1. Li2ScIn2 (I4/mmm): r2SCAN (remark: the magnetic order is undecided) largest atom-resolved magnetic moment 0.31 μ_B, Js 0.00 T, unsigned degree of spin polarisation at EF 0.00 %, energy by which FM order is favored over the best competing order -1 meV per magnetic atom
2. chalcopyrite BeSnAs2: an optimally tuned hybrid with spin-orbit coupling calculated energy band gap 1.24 eV
3. NiAs-type IrSb, (10-10) surface: PBEsol vacuum work function 4.78 eV
4. ThAl4C4 (I4/m), (120) surface: r2SCAN surface energy γ 1.64 J/m^2
5. InSbSe (Pm): r²SCAN+rVV10 average volume per atom 33.5 Å^3/atom
6. TlSrCl3 (Cmcm): HSE06 calculated direct band gap 5.14 eV
7. wurtzite aluminium nitride (#186): r2SCAN total magnetic moment per atom 0.00 μB per atom
8. tungstia (#57), Sn on the W site (Sn_W): the study of a defect (r²SCAN, along one configuration coordinate) full width at half-maximum (FWHM) of the defect-related PL band at room temperature 0.69 eV, Huang–Rhys parameter S of the defect center 21.3
9. chalcopyrite magnesium silicon arsenide (#122): G₀W₀@r²SCAN calculated electronic energy gap Eg in the G0W0 approximation 2.09 eV; vs lab value: optical gap = 1.83 eV (at an unstated temperature)
10. L12 LaPd3 (#221): r2SCAN elastic shear modulus 47 GPa, modulus of elasticity in tension 124 GPa
11. In2V2O7 (#12): r2SCAN volume increase of the Li-filled structure relative to the unfilled host 4.0 %, average Li intercalation voltage 1.33 V, average binding energy of interstitial Li 1.33 eV, number of Li atoms inserted per formula unit 2, decomposition energy after filling with lithium (negative if stable) 178 meV atom⁻¹
12. BaAg2SnS4 (#23): HSE06 with spin-orbit coupling where it matters, averaged at 300 K, over all directions HSE06 mean hole effective mass mh* 0.48 mₑ
13. HfZn2Ge (#123): r2SCAN heat of formation -0.32 eV/atom
14. SiTe (R3m): optB86b-vdW heat of formation 0.17 eV/atom
15. K2NiF4-type Ca2SiO4 (I4/mmm), interstitial Mg: the study of a defect (r²SCAN, against HSE06's band edges, with one trapped carrier's self-interaction removed) defect formation energy (DFE) with EF at the center of the band gap, under defect-favoring growth conditions 4.20 eV, energy to form the interstitial from its elemental reservoir at a mid-gap Fermi level 3.36 eV
16. Ti7Mo(CO3)16 (#2), (10-1) surface: r2SCAN surface energy γ 0.63 J/m^2